Simulation summary

| formula | symmetry | system | functional | remark | bulk modulus [GPa] | experimental value |
|---|---|---|---|---|---|---|
| In8P7Sb | Cm, monoclinic | - | PET-OMat-S (machine-learned potential) | - | 53 | - |
| Si3CO8 | C2 | - | DFT (r2SCAN) | - | 38 | - |
| magnesium beryllium oxide MgBeO2 | P3m1, trigonal | - | DFT-LDA | - | 156 | - |
| hexagonal lanthanum oxide | - | - | DFT (PBEsol) | - | 124 | bulk modulus = 113 GPa (powder, high-pressure equation of state) |
| Sc2PBr3 | P4/mmm, tetragonal | - | MACE-MPA-0 (machine-learned potential) | - | 52 | - |
| Cd2Cu3S3Se2 | R3m, rhombohedral | - | MACE-MPA-0 (machine-learned potential) | - | 57 | - |
| indium aluminum phosphide InAl2P3 | Imm2, orthorhombic | - | PET-OMAD-S (machine-learned potential) | - | 76 | - |
| IrCoAl4 intermetallic | Cmmm, orthorhombic | - | MACE-MPA-0 (machine-learned potential) | - | 143 | - |
| Fe3PtPdNi | Pmm2 | - | EAM (force field) | - | 159 | - |
| tantalum titanium nitride TaTiN2 | P-6, hexagonal | - | PET-OMAD-S (machine-learned potential) | - | 270 | - |
| copper hafnium fluoride CuHfF6 | P-1, triclinic | - | PET-MAD-S 1.6 (machine-learned potential) | doubtful | 24 | - |
| NiPd intermetallic | P4/nmm, tetragonal | - | PET-OMat-S (machine-learned potential) | - | 179 | - |
| CeCuGeH | P-3m1, trigonal | in the CeCuSnH lattice | SevenNet-l3i5+D3(BJ) (machine-learned potential) | - | 53 | - |
| Mn2CuAgIn8 intermetallic | P422, tetragonal | - | MACE-MPA-0 (machine-learned potential) | - | 53 | - |
| Na4MgAu intermetallic | I422, tetragonal | - | MACE-MPA-0 (machine-learned potential) | - | 16 | - |
| vanadium selenide V2Se5 | Pbam, orthorhombic | - | PET-OMat-S (machine-learned potential) | - | 47 | - |
| indium gallium aluminum selenide In2GaAlSe6 | P-6m2, hexagonal | - | PBEsol+D3 | - | 67 | - |
| hafnium tungsten molybdenum carbide HfW2Mo3C6 | P3m1, trigonal | - | MACE-MPA-0 (machine-learned potential) | - | 367 | - |
| Sn2GeSi5 | Pm | - | SevenNet-l3i5 (machine-learned potential) | - | 71 | - |
| Si | Ia-3 | - | spline MEAM (force field) | - | 165 | bulk modulus = 117 GPa (Si-III (bc8), pressure derivative fixed at 5, compression) |
| ZnHgSTe | R3m, rhombohedral | - | Stillinger-Weber (force field) | - | 65 | - |
| magnesium zinc gallium oxide MgZnGa4O8 | F-43m, cubic | in the MgZnAl4O8 lattice | SevenNet-l3i5 (machine-learned potential) | - | 260 | - |
| InBSbAs | P3m1 | - | PET-OMat-S (machine-learned potential) | - | 60 | - |
| Mg2ZrGeO6 | R3, rhombohedral | - | SevenNet-0 (machine-learned potential) | - | 139 | - |
| Cd2SeTe | P-4m2 | - | DFT (PBEsol) | - | 46 | - |
| titanium vanadium silicide TiVSi4 | Amm2, orthorhombic | - | PET-OMat-S (machine-learned potential) | - | 142 | - |
| hafnium vanadium oxide HfVO4 | P21, monoclinic | - | PET-OMat-S (machine-learned potential) | - | 198 | - |
| S (sulfur) | P3121, trigonal | - | DFT (PBE) | doubtful: it relaxed to a cell whose proportions differ from the given one's by over 8% | 7 | S (orthorhombic, Fddd): bulk modulus = 7.61 GPa |
| titanium zirconium nitride TiZr4N5 | Immm, orthorhombic | - | SevenNet-0 (machine-learned potential) | - | 266 | - |
| hafnium tantalum niobium carbide HfTa2Nb2C5 | Imm2, orthorhombic | - | PET-OMAD-S (machine-learned potential) | - | 279 | - |
| NbGe2 | I4/mmm | - | PET-OMAD-S (machine-learned potential) | - | 138 | - |
| cesium cadmium lead chloride Cs2CdPbCl6 | Fm-3m, cubic | - | DFT (PBEsol) | - | 30 | - |